Calculated properties

optB86b-vdW predicts that HfSn₂S₆ (R3̄, No. 148) (0.5 GPa) has a computed band gap of 0.45 eV.

DFT (LDA) gives SrCaHf2O6 (Imm2) a computed band gap of 4.06 eV.

HSE12 gives CuCrSe2 (R3m) (at 15 GPa) (remark: doubtful) a computed band gap of 0.81 eV.

MVS gives CuAgHgSnSe₂Te₂ (C2, No. 5) a computed band gap of 0.39 eV.

DFT-HSE06 gives MgZn₂S₃ (Cmc2₁, No. 36) a computed band gap of 3.83 eV.

PBEsol+SOC gives Hf2AlC (R-3m) (on the lattice of Hf2GaC) a computed band gap of 0.00 eV.

DFT-HSE06 gives KRhF₆ (R3̄, No. 148) a computed band gap of 1.95 eV.

MS-PBEl gives ordered Mg₀.₈Zn₀.₂Se (R3m, No. 160) (under uniaxial strain of +3% in the [11̄00] direction, other dimensions fixed) a computed band gap of 2.23 eV.

DFT-PBEsol predicts that CsSbF₆ (Fm3̄m, No. 225) has a computed band gap of 5.51 eV.

HISS predicts that FeRh₃Al₂ (P4/mmm, No. 123) (+1.5% strain applied along the [100] axis) has a computed band gap of 0.00 eV.

DFT-HSE06 predicts that CoPt3 (R-3m) has a computed band gap of 0.00 eV.

DFT-HSE06 predicts that Na₂SrPbBr₆ (R3, No. 146) has a computed band gap of 4.84 eV.

HISS+SOC predicts that W₂Mo₂Al₃Pt (Cmm2, No. 35) has a computed band gap of 0.00 eV.

DFT-PBEsol predicts that Ag₈SF₆ (R3̄, No. 148) (remark: doubtful: the gap is so narrow that the bands may be crossed or inverted) has a computed band gap of 0.06 eV.

DFT (LDA) gives Ag₂HgGeS₄ (I4̄2m, No. 121) (remark: doubtful: the gap is so narrow that the bands may be crossed or inverted) a computed band gap of 0.07 eV.

HSE12s predicts that CaNiAgSi₂ (I4̄m2, No. 119) has a computed band gap of 0.00 eV.

HSEsol+SOC predicts that Mg₆Al₂N (Fm3̄m, No. 225) has a computed band gap of 0.00 eV.

DFT-HSE06 predicts that ZnSiN2 (R-3m) (+0.5% uniaxial strain along [11-20]) has a computed band gap of 3.65 eV.

r2SCAN-L predicts that ordered Sn₀.₂₅Si₀.₇₅ (Cm, No. 8) ((001) in-plane biaxial strain of +1.5%) has a computed band gap of 0.52 eV.

B3LYP gives NS₂ (Im3̄, No. 204) a computed band gap of 1.19 eV.

DFT-HSE06 predicts that Li3Sb (Fm-3m) (+3% biaxial strain in the (001) plane, other dimensions held) has a computed band gap of 1.06 eV. Experiment gives unstrained Li3Sb (β, Fm-3m) a band gap of 1.25 eV.

r2SCAN+D3(BJ) predicts that Ta₂VC (P6₃/mmc, No. 194) has a computed band gap of 0.00 eV.

DFT-r2SCAN gives ordered Ta₀.₅Nb₁.₅Ni (Amm2, No. 38) ((100) in-plane biaxial strain of -2.4%) a computed band gap of 0.00 eV.

DFT (LDA) gives In₅NP₃As (Imm2, No. 44) (-1% strain applied along the [100] axis) a computed band gap of 0.00 eV.

DFT (LDA) predicts that Sn₂O₃ (C2/m, No. 12) has a computed band gap of 0.55 eV.

DFT-HSE06 predicts that Tl₃OCl (C2/m, No. 12) has a computed band gap of 0.75 eV.

HISS+SOC gives Ag2ZnPbSe4 (I-4) (on the lattice of Ag2ZnGeSe4) a computed band gap of 0.57 eV.

DFT (LDA) predicts that Ag₃AuSe₂ (R3̄m, No. 166) has a computed band gap of 1.23 eV. In experiments on Ag3AuSe2 (I4132), the band gap is 0.9 eV (powder, diffuse reflectance).

r2SCAN+SOC gives Ir3PtRh4 (R-3m) a computed band gap of 0.00 eV.

DFT-HSE06 predicts that BaTiN₂ (I4̄2d, No. 122) (5 GPa) has a computed band gap of 2.76 eV.

DFT-HSE06 gives MnNi₃Ga₂ (P3̄m1, No. 164) ((0001) in-plane biaxial strain of -1.5%) a computed band gap of 0.00 eV.

DFT-HSE06 gives KTaO3 (Pm-3m) a computed band gap of 3.59 eV. Measurements on KTaO3 (Pm-3m) find a band gap of 3.4 eV.